Computed values

[GW (G0W0 from PBE)] MoSSe (space group P-6m2), uniaxial strain ε = -0.5% along [11-20]: calculated band gap = 1.12 eV; vs measured: MoSSe (Janus 1H monolayer, P3m1): optical gap 1.75 eV (monolayer, 77 K, photoluminescence)
[DFT (PBEsol)] SrO2 (strontium dioxide) (space group I4/mmm) (remark: without LO-TO splitting): ω_max(Γ) = 936 cm-1; vs measured: highest zone-centre phonon 865 cm⁻¹ (powder, Raman)
[DFT (PBE)] CaF2-type PtGa2: formation enthalpy = -0.59 eV per atom
[PET-MAD-S 1.6 (machine-learned potential)] Pb2SnCd2Te5 (space group R3m): volume = 31.7 Å^3/atom
[r2SCAN meta-GGA] orthorhombic calcium titanium trioxide, under biaxial strain of +1% in the (001) plane: longest Ti–neighbour distance in the first coordination sphere = 1.973 Å, (001) out-of-plane strain = -0.770 %
[DFT (PBEsol)] PdPt2Ni (space group Pmmm): magnetization M = 0.41 μ_B/atom
[PET-OMAD-S (machine-learned potential)] GeS (germanium(II) sulfide), nanosheet, in-plane uniaxial ε = -1.2%, ⊥ shortest lattice translation: minimum optical phonon frequency ω_min at the Γ point (imaginary modes negative) = 85.82 cm-1
[LAK] Pb3Ti2SnO9 (space group Pm), under biaxial strain of +1.5% in the (001) plane: volume = 13.8 Å^3/atom
[GFN1-xTB (tight binding)] RuNi3Si4 (space group Pm), +1% biaxial strain in the (001) plane, other dimensions held: E(ε) − E(0) = 2.391 meV atom⁻¹, average in-plane stress (tensile positive) = 2.300 GPa
[PBE+D3] half-Heusler MgCuSb (space group F-43m): formation enthalpy = -0.28 eV per atom
[PET-OMAD-S (machine-learned potential)] ZnSiN2 (space group P3m1), +2.4% biaxial strain in the (0001) plane: minimum optical phonon frequency ω_min at the Γ point (imaginary modes negative) = 167.3 cm-1
[DFT (PBEsol)] SnSi4C5 (space group R3m), -0.75% biaxial strain in the (10-10) plane: unit-cell edge length c = 38.92 Å, crystallographic density Dx = 4.292 g/cc, mean NN distance = 1.892 Å, shortest bond length from C to its first coordination sphere = 1.840 Å, longest C–neighbour distance in the first coordination sphere = 2.045 Å, (10-10) out-of-plane strain = 0.300 %